Computed values

DFT-PBEsol run on Na2HgSe2 (space group I4/mmm) (remark: without LO-TO splitting) finished: highest zone-center phonon frequency = 257 cm-1
DFT-PBEsol run on AlB₂P₃ (space group Imm2) finished: bulk modulus = 131 GPa
DFT (r2SCAN) run on rock-salt TaC, (001)-plane biaxial strain: +1%, cell clamped out of plane finished: density of states within about 0.2 eV of the Fermi level = 0.311 states/eV per atom, mean Fermi velocity = 9.790 10⁵ m/s, Drude plasma energy (mean over directions) = 8.317 eV, Drude plasma energy (in the basal plane) = 8.309 eV, Drude plasma energy (along c) = 8.332 eV, resistivity times mean free path, ρλ (mean over directions) = 7.095 10⁻¹⁶ Ω m²; vs lab value: unstrained TaC (Fm-3m): plasma energy 7.9 eV (fit to optical phase data)
mBJ run on zinc-blende SiGe (space group F-43m) finished: mean electron effective mass = 0.29 m_e
DFT-PBEsol run on cubic Cs₂AgBiCl₆ finished: Poisson's ratio (Hill average) = 0.350, longitudinal speed of sound in a polycrystal = 3.169 km/s, transverse speed of sound in a polycrystal = 1.523 km/s, elastic Debye temperature = 163.3 K
PBE+D3(BJ) run on AgAlSi (space group P4/nmm) finished: bulk modulus = 86 GPa
DFT-PBEsol run on purple plague (AuAl2) (space group Fm-3m) finished: density of states within about 0.2 eV of the Fermi level = 0.303 states/eV per atom, mean Fermi velocity = 10.88 10⁵ m/s, Drude plasma energy (mean over directions) = 7.604 eV, resistivity times mean free path, ρλ (mean over directions) = 10.14 10⁻¹⁶ Ω m²
DFT (r2SCAN) run on HfMo3N4 (space group P-6m2) finished: formation energy = -0.60 eV/atom